HSE06 predicts that In$_{5}$Ga$_{2}$AsSb$_{6}$ (Cm) has a calculated E$_{gap}$ (HOMO-LUMO) of 0.022 eV. GGA-PBEsol predicts that neutral antisite Al on the La sublattice (next to 4 Ag, 1 Al and 9 La) in La$_{4}$AgAl (P4/mmm) (periodic cell with 24 atoms) has an average DOS within approximately ±0.4 eV of the Fermi level of 1.097 states/eV per atom. HSE06 gives neutral antisite Pd on the Al sublattice in Pt$_{2}$Pd$_{5}$Al (Pbam) (32 atoms per supercell, pure elements as reference) (remark: doubtful: it includes the strain energy of another functional's geometry) an energy of formation of 3.1 eV. HSEsol gives a RbLiRuF$_{6}$(11$\bar{2}$0) slab (P312) (10.6 Å slab) (remark: doubtful) a magnetic moment per atom of 0.1 Bohr magnetons per atom. GGA-PBEsol predicts that ZnSiO$_{3}$ (R3m) has a G$_{Hill}$ of 67.49 GPa, a Hill Young's modulus E$_{H}$ of 182.6 GPa, a c$_{11}$ of 268.1 GPa and a c$_{12}$ of 197.0 GPa. GGA-PBEsol predicts that the (11-20) surface of WTiSi2C4 (P3m1) (7.9 Å film) has a surface energy σ of 2.3 J m⁻². mTASK predicts that the (11-20) surface of ZnInF6 (R-3) (7.9 Å film) has an E$_{vac}$ − E$_{F}$ of 10.2 eV. HSE06 predicts that Se incorporated on the Br sublattice in KSrBr$_{3}$ (R$\bar{3}$) (doped with 16.7% selenium) (remark: doubtful) has a highest spin magnetic moment among all atomic sites of 0.776 Bohr magnetons. HSE12+SOC gives a sheet of HfZrPtSe6 (Cm) (1 layer) a VBM depth below vacuum of 5.8 eV. HSE06 gives a neutral Bi-site vacancy in Ca$_{3}$Bi$_{2}$Sb (P$\bar{3}$1m) (periodic cell with 36 atoms) a calculated E$_{gap}$ (HOMO-LUMO) of 0.000 eV. HSE06 predicts that the (100) surface of Pb2Cd2SnSe5 (R-3m) (10.7 Å film) has a surface energy σ of 0.4 J m⁻². GGA-PBEsol gives a thin (110)-oriented layer of Y$_{3}$ZnGa$_{2}$ (≈10 Å thick, Ga → In substitution at the outermost Ga sites) an average DOS within approximately ±0.2 eV of the Fermi level of 0.719 states/eV per atom. SevenNet-0 (machine-learned potential) gives Ba$_{2}$Pd$_{6}$GeAs (R$\bar{3}$m) (remark: without LO-TO splitting) a top zone-centre optical mode of 261 cm-1. HSE06 gives TaCo3 (I4/mmm) an average DOS within approximately ±0.4 eV of the Fermi level of 0.352 states/eV per atom, a near-E$_{F}$ spin polarization of -31.79 % and a highest spin magnetic moment among all atomic sites of 1.733 Bohr magnetons. HSE06 predicts that an InTe(101) slab (I4/mcm) (8.1 Å slab) has a calculated direct gap E$_{g}$,dir of 0.979 eV. Measurements on bulk InTe (tetragonal TlSe-type, I4/mcm) find a band gap of 0.4 eV (77 K, scanning tunnelling spectroscopy). rVV10 gives a neutral Ge-site vacancy (site 1 of 3) in Ge$_{5}$Te$_{6}$ (C2/m) (supercell of 33 atoms, under germanium-rich conditions) an energy of formation of 1.0 eV.